Simulation summary

manganese monoselenide [#194] was studied in SOGGA (remark: not the ground state), where its bulk modulus B equals 48 GPa.

Within SevenNet-0 (machine-learned potential), MgRhF6 [#147] is found to have a bulk modulus B of 22 GPa.

W4Mn3 [#166] was studied in SevenNet-0 (machine-learned potential), where its bulk modulus B equals 228 GPa.

Within HSEsol, radium oxide [#186] is found to have a bulk modulus B of 28 GPa.

Within PET-OMat-S (machine-learned potential), Ti5In2N3 [#166] is found to have a bulk modulus B of 145 GPa.

In experiments on Gd2Ti2O7 (Fd-3m), the bulk modulus is 176 GPa (high-pressure X-ray diffraction). gadolinium titanate [#12] was studied in CHGNet 0.3.0 (machine-learned potential), where its bulk modulus B equals 104 GPa.

TaW5Ti [Fmm2] was studied in MACE-MPA-0 (machine-learned potential), where its bulk modulus B equals 279 GPa.

Rb2K2CdP2 [R-3m] was studied in BEEF-vdW, where its bulk modulus B equals 15 GPa.